First-principles data

Measurements on Li3SbO4 (P2/c) find a volume of 9.49 Å³/atom (293 K, diffraction). AM05 predicts that Li3SbO4 (C2/m) has a cell volume per atom of 10 A^3/atom.

TM predicts that In3BN2P2 (P3m1) (at 6 GPa) has a computed band gap of 0.0 eV.